optB88-vdW gives trigonal Hf2WS3Se3 (P3m1, trigonal) (remark: doubtful: it includes the strain energy of another functional's geometry) an enthalpy of formation of -1.1 eV/atom.
HSE predicts that triclinic Mg4HfGe3O12 (P-1, triclinic) has a calculated smallest valence-to-conduction band gap at the same k-point of 5.063 eV.
MS0 gives tetragonal AgCu2AsTe4 (I-42m, tetragonal) (-1.6% equibiaxial strain in (001)) a calculated bandgap energy of 0.0 eV.
r²SCAN gives hexagonal scandium monotelluride (P-6m2, hexagonal) a DOS within ~0.2 eV of EF of 1.339 states/eV per atom, an average Fermi velocity of 2.576 10⁵ m/s, a direction-averaged ωp of 3.511 eV, an in-plane Drude plasma frequency of 3.587 eV, an intraband plasma frequency ωp (E ∥ c) of 3.355 eV and a bulk resistivity × MFP, directional mean of 12.41 10⁻¹⁶ Ω m².
TM gives Sn3As2S6 (P-3) an atomic volume of 25 Å3/atom.
GGA-PBEsol gives trigonal Sb3GaP4 (P3m1, trigonal) (cell parameters taken from In3GaP4) a DOS within ~0.2 eV of EF of 0.420 states/eV per atom.
GGA-PBEsol gives tetragonal beryllium silver titanium sulfide (BeAg2TiS4) (I-42m, tetragonal) a lowest optical-branch frequency at the BZ center (negative for an imaginary mode) of 46.88 cm^-1.
r²SCAN predicts that orthorhombic lithium stannate (Cmmm, orthorhombic) (+2.4% axial strain in the [100] direction) has a strain energy Es of 4.407 meV/atom and a σ (uniaxial, tension positive) of 5.498 GPa.
HSEsol predicts that cubic Ru-Ag-Zn-Sn compound RuAgZnSn (F-43m, cubic) (cell parameters taken from RuRhZnSn) (remark: doubtful: differences from other cells or methods may come from unequal k-meshes, smearings or other settings; without LO-TO splitting) has a highest phonon wavenumber at q = 0 (without LO–TO splitting) of 214 cm^-1.
r²SCAN predicts that BaSrHfS4 (P21/m) has a calculated bandgap energy of 2.9 eV.
HSE predicts that tetragonal barium triselenide (P-42_1m, tetragonal) (cell parameters taken from BaTe3) has a calculated bandgap energy of 1.8 eV. When unstrained BaSe3 (P-421m) is measured, the band gap is 1.6 eV (powder, optical absorption edge).
GGA-PBEsol predicts that CsAuMgTe2 (Cmme) (-3% biaxial strain in the (010) plane) has an atomic volume of 33 Å3/atom.